First-principles data

Crystal & Symmetry & Theory & Remark & Volume [Å³/atom] & lab value \\
\hline
Zr-Cu-In compound ZrCuIn & F$\bar{4}$3m & r²SCAN & - & 19.9 & - \\
AgCuLa$_{2}$Ba$_{2}$O$_{8}$ & Amm2 & r²SCAN & - & 14.8 & - \\
Sr$_{2}$FeNbO$_{6}$ (strontium iron niobate) & P2$_{1}$/c & PBEsol & not the ground state & 12.3 & - \\
Ta-Fe-Ir compound TaFeIr$_{6}$ & Pmma & PBEsol & not the ground state & 14.1 & - \\
W-Pt-Ni compound WPtNi$_{2}$ & I$\bar{4}$m2 & EAM (force field) & - & 13.1 & - \\
ordered In$_{0.75}$Al$_{0.25}$Sb$_{0.625}$P$_{0.125}$As$_{0.25}$ & Imm2 & PBEsol & - & 30.4 & - \\
pyrochlore yttrium iridate & - & r²SCAN-L & - & 12.1 & - \\
HfRu$_{2}$Ge (hafnium ruthenium germanide) & Fm$\bar{3}$m & PBEsol & - & 14.8 & - \\
Zr$_{2}$GaN (zirconium gallium nitride) & R$\bar{3}$m & MS1 & - & 16.0 & - \\
Mg-Ni-Pd-Ga compound Mg$_{3}$NiPd$_{2}$Ga$_{3}$ & P$\bar{6}$2m & PBEsol & - & 15.5 & - \\
scheelite-type sodium rhenate(VII) & - & SevenNet-l3i5 (machine-learned potential) & - & 14.9 & - \\
Sr$_{2}$ZrMnO$_{6}$ (strontium zirconium manganese oxide) & Fm$\bar{3}$m & PBEsol & not the ground state & 12.2 & - \\
ordered PbSe$_{0.5}$Te$_{0.5}$ & P2/m & r²SCAN & - & 32.1 & - \\
Mn2Ni3Cu3 & R32 & r²SCAN & - & 12.0 & - \\
BiInTe$_{3}$ (bismuth indium telluride) & Cm & LDA & - & 31.4 & - \\
Ca$_{2}$O$_{2}$Cl$_{3}$ & C2/m & MACE-MPA-0 (machine-learned potential) & doubtful: it relaxed to a cell whose proportions differ from the given one's by over 8% & 22.5 & - \\
CaO2 & Immm & MACE-MPA-0 (machine-learned potential) & - & 13.1 & - \\
La$_{6}$CO$_{5}$ & C2/m & r²SCAN & - & 17.7 & - \\
Li-Ca-Bi compound LiCaBi & Pnma & PBEsol & - & 25.2 & - \\
LiC2HO2 & P-1 & PBEsol & - & 9.7 & volume = 9.79 Å³/atom (120 K, diffraction) \\
Sr2Bi2O4BrCl & Pm & r²SCAN & - & 22.7 & - \\
ordered Ga$_{0.4}$Al$_{0.6}$Sb$_{0.4}$P$_{0.6}$ & Cm & PBEsol & - & 23.4 & - \\
Hf$_{2}$ZrCrN$_{4}$ (hafnium zirconium chromium nitride) & Pmmm & PET-OMat-S (machine-learned potential) & - & 11.2 & - \\
Y-Mn-Ga compound Y$_{2}$MnGa$_{3}$ & P6$_{3}$/mmc & MACE-MPA-0 (machine-learned potential) & - & 19.1 & - \\
Sn$_{3}$AuCuAg$_{2}$Pd$_{5}$ & Cm & r²SCAN & - & 16.8 & - \\
ordered Cs$_{0.5}$Rb$_{0.5}$BrF$_{6}$ & R$\bar{3}$m & HSE06 & - & 18.4 & - \\
CoPdO$_{2}$ delafossite & - & CHGNet 0.3.0 (machine-learned potential) & - & 10.8 & - \\
Zn3STeSe & Cc & PBEsol & - & 22.8 & - \\
ZrCoSi (zirconium cobalt silicide) & Pnma & PBEsol & - & 14.4 & - \\
Rh$_{3}$InGaS$_{2}$ (rhodium indium gallium sulfide) & R$\bar{3}$m & PET-OMat-S (machine-learned potential) & - & 17.2 & - \\
ordered Sr$_{2}$Al$_{0.5}$Ga$_{2.5}$ & Amm2 & SG4 & - & 27.5 & - \\
EuMg$_{2}$Ge$_{2}$ (europium magnesium germanide) & Fmmm & PBEsol & - & 21.7 & - \\